{"formula": "tetragonal Cd₈SeTe₇", "sg": "#111", "xc": "HSE06", "calculated lowest direct bandgap [eV]": 1.579}
{"formula": "tetragonal CdN₂Pb", "sg": "#122", "xc": "LAK", "V/N [Å³/atom]": 17.9}
{"formula": "Au3Ag2In", "sg": "P-6m2", "case": "+1.5% shear strain between [11-20] and [0001]", "xc": "PBEsol", "softest optical mode frequency at q = 0 (negative if unstable) [cm⁻¹]": 31.61}
{"formula": "tetragonal BeHg₃Te₄", "sg": "#121", "xc": "HSE06", "formation energy from the elements [eV/atom]": -0.32}
{"formula": "tetragonal AuCs₅O₂Te", "sg": "#123", "xc": "r2SCAN", "remark": "without LO-TO splitting", "maximum zone-center phonon frequency (no LO-TO splitting) [cm⁻¹]": 570}
{"formula": "rhombohedral Co₃GeSr₂", "sg": "#166", "xc": "MACE-MPA-0 (machine-learned potential)", "bulk elastic modulus [GPa]": 73}
{"formula": "tetragonal CaCu₂S₄Si", "sg": "#121", "xc": "PBEsol", "ε(0)": 10.7}
{"formula": "trigonal Br₆HfRu", "sg": "#162", "xc": "GLLB-SC", "calculated energy gap [eV]": 2.98}
{"formula": "Ti2W3", "sg": "R-3m", "case": "+3% biaxial strain in the (0001) plane, other dimensions held", "xc": "PBEsol", "remark": "without LO-TO splitting", "maximum zone-center phonon frequency (no LO-TO splitting) [cm⁻¹]": 252}
{"formula": "hexagonal CCaFKO₃", "sg": "#187", "xc": "r2SCANh", "calculated energy gap [eV]": 5.79}
{"formula": "rhombohedral AsGa₄In₃P₆", "sg": "#160", "case": "+3% biaxial strain in the (0001) plane", "xc": "PBEsol", "E(ε) − E(0) [meV per atom]": 18.66, "average of the two in-plane principal stresses (tension taken as positive) [GPa]": 4.183}
{"formula": "Na2MgSiTe4", "sg": "I-4", "xc": "rMGGAC", "hole eff. mass (directional harmonic avg.) [m0]": 0.625}
{"formula": "monoclinic BiLaNa₂S₃Te", "sg": "#6", "xc": "HSE06", "hole eff. mass (directional harmonic avg.) [m0]": 0.696}
{"formula": "tetragonal AlN₂Ta₂V", "sg": "#129", "xc": "PBEsol", "calculated energy gap [eV]": 0.00}
{"formula": "orthorhombic B₂CdO₄", "sg": "#66", "case": "+1.6% uniaxial strain along [100]", "xc": "PBEsol", "remark": "without LO-TO splitting", "maximum zone-center phonon frequency (no LO-TO splitting) [cm⁻¹]": 1183}
{"formula": "GaAl3SbAs3", "sg": "R3m", "case": "-1.2% uniaxial strain along [1-100]", "xc": "SCAN+rVV10", "calculated energy gap [eV]": 0.46}
{"formula": "orthorhombic Ag₄Al", "sg": "#71", "case": "at 15 GPa", "xc": "HSE06", "V/N [Å³/atom]": 15.3}
{"formula": "Zr2Ta5NbO12", "sg": "P1", "xc": "HSE06", "calculated energy gap [eV]": 1.91}
{"formula": "trigonal C₂SiZr", "sg": "#156", "case": "at 2.5 GPa", "xc": "HSE06", "calculated lowest direct bandgap [eV]": 1.439}
{"formula": "YLa", "sg": "P-3m1", "xc": "PBEsol", "softest optical mode frequency at q = 0 (negative if unstable) [cm⁻¹]": 33.85}
{"formula": "tetragonal InSbTi", "sg": "#129", "xc": "HSE06", "N(E) within ~0.2 eV of E_F [states/eV per atom]": 0.703}
{"formula": "cubic F₆GeRb₂", "xc": "LDA", "V/N [Å³/atom]": 15.7, "experimental value": "F6GeRb2 (P63mc): volume = 16.35 Å³/atom (diffraction)"}
{"formula": "L12 Pt₃Ti", "sg": "#221", "xc": "HSE06", "N(E) within ~0.4 eV of E_F [states/eV per atom]": 0.333}
{"formula": "orthorhombic GeO₄Ti", "sg": "#65", "xc": "r2SCAN", "bulk elastic modulus [GPa]": 240}
{"formula": "SrLaZnIn", "sg": "F-43m", "xc": "MACE-MPA-0 (machine-learned potential)", "modulus of rigidity (Hill average) [GPa]": 21.17, "E_Hill [GPa]": 53.29, "elastic tensor component C11 [GPa]": 56.16, "elastic tensor component C12 [GPa]": 27.08, "elastic tensor component C44 [GPa]": 27.24, "VRH Poisson's ratio": 0.259}
{"formula": "cubic Ag₃NaS₄Ti", "sg": "#215", "xc": "HSE06", "calculated energy gap [eV]": 2.51}
{"formula": "trigonal HfSe₃TeZr", "sg": "#156", "xc": "rVV10", "softest optical mode frequency at q = 0 (negative if unstable) [cm⁻¹]": 23.02}
{"formula": "Sr2PdPtSn6", "sg": "Amm2", "xc": "HISS", "V/N [Å³/atom]": 25.9}
{"formula": "rhombohedral AsCNaO", "sg": "#148", "xc": "PBEsol", "remark": "doubtful: two programs disagree under PBEsol", "V/N [Å³/atom]": 18.3}
{"formula": "half-Heusler GeIrTa", "case": "on the lattice of TaIrSi", "xc": "DD-RSH-CAM", "calculated energy gap [eV]": 1.42, "experimental value": "unstrained GeIrTa (cubic half-Heusler (LiAlSi-type), F-43m): band gap = 1.64 eV (ceramic, 300 K, UV-vis diffuse reflectance)"}
{"formula": "rhombohedral GeLu₂MgO₆", "sg": "#146", "case": "-2.4% biaxial strain in the (0001) plane", "xc": "r2SCAN+SOC", "E(ε) − E(0) [meV per atom]": 16.55, "average of the two in-plane principal stresses (tension taken as positive) [GPa]": -10.19}
{"formula": "rhombohedral InN₂Sc", "sg": "#160", "case": "-0.75% uniaxial strain along [0001]", "xc": "GW (G0W0 from HSE06)", "calculated energy gap [eV]": 2.41}